DFT results

When C4NbTa3 (Cmmm) is calculated with DFT-PBE, the length of lattice vector a is 6.337 Å, the unit cell dimension b is 8.959 Å and the c is 3.167 Å.
When P substituting for C in C (Fmmm) (1 in 48) is calculated with rVV10, the length of lattice vector a is 2.486 Å, the unit cell dimension b is 4.306 Å and the avg. dopant–NN distance (3 neighbors) is 1.716 Å.
We ran DFT-PBEsol on Al replacing Cd (Al_Cd) (next to 3 Se and 1 Te) in Cd2Se3TeZn2 (P3m1) (25% Al) and found that its length of lattice vector a is 4.232 Å, its c is 13.61 Å, its avg. dopant–NN distance (4 neighbors) is 2.555 Å and its change in cell volume per atom is -1.054 %.
We ran DFT-PBEsol on GaN3Sc2 (I4/mmm) and found that its length of lattice vector a is 3.126 Å and its c is 13.15 Å.
When P replacing N (P_N) (site 1 of 2) in CHf4N3 (R-3m) (1 in 12) is calculated with DFT-r2SCAN, the length of lattice vector a is 3.246 Å, the c is 31.87 Å, the avg. dopant–NN distance (6 neighbors) is 2.440 Å and the change in cell volume per atom is 3.303 %.
We ran DFT-PBEsol on Al replacing Ge (Al_Ge) (next to 2 Se and 1 Te) in a sheet of Ge4Se3Te (1 in 16) (remark: doubtful: the k-mesh, or the interpolation on it, may be too coarse) and found that its length of lattice vector a is 7.992 Å, its unit cell dimension b is 8.169 Å and its vertical height h between the lowest and highest atoms is 3.089 Å.
We ran DFT-PBEsol on F replacing O (F_O) (site 4 of 5) in MoO12W3 (Amm2) (1 in 24) and found that its length of lattice vector a is 5.313 Å, its unit cell dimension b is 10.63 Å, its c is 7.818 Å, its average distance from the dopant site to its nearest neighbor is 1.997 Å and its change in cell volume per atom is -0.296 %.
We ran rev-vdW-DF2 on WTaSeTe3 (P3m1) and found that its length of lattice vector a is 3.538 Å and its c is 13.79 Å.
We ran DFT-PBE on AlAsInSb (Pmn2_1) and found that its length of lattice vector a is 4.397 Å, its unit cell dimension b is 8.742 Å, its c is 6.196 Å, its ρ is 4.720 g/cm³, its avg. NN distance rNN is 2.582 Å and its mean nearest-neighbour (NN) distance of antimony for a coordination number of 4 is 2.737 Å.
We ran DFT-r2SCAN on Si replacing Sb (Si_Sb) in famatinite-type Cu3SbSe4 (1 in 4) and found that its length of lattice vector a is 5.611 Å, its c is 11.21 Å, its avg. dopant–NN distance (4 neighbors) is 2.330 Å and its change in cell volume per atom is -2.564 %.
When As replacing S (As_S) in MoSTe (R3m) (25% As) is calculated with r²SCAN+D3(BJ), the length of lattice vector a is 3.395 Å, the c is 18.92 Å, the avg. dopant–NN distance (3 neighbors) is 2.519 Å and the change in cell volume per atom is -0.479 %.
We ran DFT-r2SCAN on Al2AsB2P3 (Amm2) and found that its length of lattice vector a is 3.541 Å, its unit cell dimension b is 7.035 Å, its c is 10.53 Å, its ρ is 3.083 g/cm³, its avg. NN distance rNN is 2.132 Å and its mean nearest-neighbour (NN) distance of arsenic for a coordination number of 4 is 2.246 Å.
When Sn replacing Bi (Sn_Bi) in BiIn (P4/nmm) (25% Sn) is calculated with DFT-PBEsol, the length of lattice vector a is 4.877 Å, the c is 4.744 Å, the avg. dopant–NN distance (4 neighbors) is 3.207 Å and the change in cell volume per atom is -3.436 %.
When Pb replacing Sn (Pb_Sn) (site 2 of 2) in O12P3RbSn2 (R-3) (1 in 4) is calculated with DFT-PBEsol, the length of lattice vector a is 8.387 Å, the c is 24.23 Å, the avg. dopant–NN distance (6 neighbors) is 2.159 Å and the change in cell volume per atom is 1.122 %.
When GeO8Si3 (C2) is calculated with DFT-PBEsol, the length of lattice vector a is 7.115 Å, the unit cell dimension b is 7.110 Å and the c is 7.010 Å.
When As replacing Ge (As_Ge) (9-fold site) in GeHfSiTi (Pm) (25% As) is calculated with DFT-PBEsol, the length of lattice vector a is 5.146 Å, the unit cell dimension b is 3.767 Å, the c is 6.701 Å, the avg. dopant–NN distance (9 neighbors) is 2.706 Å and the change in cell volume per atom is 0.056 %.
When Ca2In2O5 (Ima2) is calculated with DFT-PBE, the length of lattice vector a is 15.23 Å, the unit cell dimension b is 5.933 Å and the c is 5.824 Å.
When Pt2SSe3 (P3m1) is calculated with PBE+D3(BJ), the length of lattice vector a is 3.724 Å and the c is 9.540 Å.
We ran DFT-r2SCAN on bcc Mo and found that its length of lattice vector a is 3.150 Å, its ρ is 10.20 g/cm³, its avg. NN distance rNN is 2.728 Å and its min. internuclear distance is 2.728 Å. Experimentally, it has a = 3.147 Å (bcc, high-purity compact metal) and a density of 10.28 g/cm³ (bcc, 293 K).
We ran DFT-PBEsol on Pb replacing Ag (Pb_Ag) in AgCsO (I4/mmm) (8.33% Pb) and found that its length of lattice vector a is 10.27 Å, its c is 6.096 Å, its avg. dopant–NN distance (2 neighbors) is 2.200 Å and its change in cell volume per atom is 1.859 %.
When In replacing Au (In_Au) in β-AuTi3 (1 in 8) is calculated with DFT-r2SCAN, the length of lattice vector a is 5.104 Å, the avg. dopant–NN distance (12 neighbors) is 2.903 Å and the change in cell volume per atom is 1.034 %.
When Se2Zr (P2_1/c) is calculated with DFT-r2SCAN, the length of lattice vector a is 6.453 Å, the unit cell dimension b is 6.720 Å, the c is 6.681 Å and the lattice parameter β (conventional cell) is 99.28 °.
We ran DFT-PBEsol on tetragonal perovskite BaO3Pb and found that its length of lattice vector a is 5.993 Å and its c is 8.713 Å.
When Ge replacing Si (Ge_Si) (next to 1 Mo, 6 Si, 4 Ti and 1 W) in MoSi4Ti2W (Pmm2) (under +1.5% of biaxial strain in the (001) plane (on the ordered crystal's own axes), 25% Ge) is calculated with DFT-PBEsol, the length of lattice vector a is 3.095 Å, the unit cell dimension b is 8.126 Å, the c is 4.689 Å, the avg. dopant–NN distance (12 neighbors) is 2.783 Å and the change in cell volume per atom is 1.519 %.
When NbW2Si6 (C2/m) is calculated with DFT-PBE, the length of lattice vector a is 12.16 Å, the unit cell dimension b is 4.587 Å, the c is 4.602 Å, the ρ is 8.293 g/cm³, the avg. NN distance rNN is 2.643 Å and the lattice parameter β (conventional cell) is 101.1 °.
We ran DFT-PBEsol on CGe2Si3 (P3m1) and found that its length of lattice vector a is 3.644 Å and its c is 9.115 Å.
When Sc replacing Ca (Sc_Ca) in CrB-type CaSi (1 in 16) is calculated with DFT-PBEsol, the length of lattice vector a is 4.435 Å, the unit cell dimension b is 10.60 Å, the c is 3.846 Å, the avg. dopant–NN distance (15 neighbors) is 3.371 Å and the change in cell volume per atom is -1.765 %.
We ran DFT-r2SCAN on C replacing N (C_N) in BrNNa2 (P-6m2) (1 in 8) and found that its length of lattice vector a is 3.994 Å, its c is 11.97 Å, its average distance from the dopant site to its nearest neighbor is 1.209 Å and its change in cell volume per atom is 1.267 %.
When HfS4V (P-3m1) is calculated with PBE+D3(BJ), the length of lattice vector a is 3.440 Å and the c is 11.16 Å.
We ran DFT-PBEsol on rock-salt NTi and found that its length of lattice vector a is 4.205 Å. In experiments on NTi (Fm-3m), a = 4.238 Å (rocksalt).
We ran DFT-r2SCAN on Hf substituting for Ge (site 2 of 2) in ZrGe3O8 (Immm) (1 in 6) and found that its length of lattice vector a is 6.078 Å, its unit cell dimension b is 6.436 Å, its c is 6.543 Å, its avg. dopant–NN distance (6 neighbors) is 2.047 Å and its change in cell volume per atom is 3.649 %.
When CaSi2Zn2 (Imm2) is calculated with DFT-PBE, the length of lattice vector a is 4.086 Å, the unit cell dimension b is 4.368 Å and the c is 10.33 Å.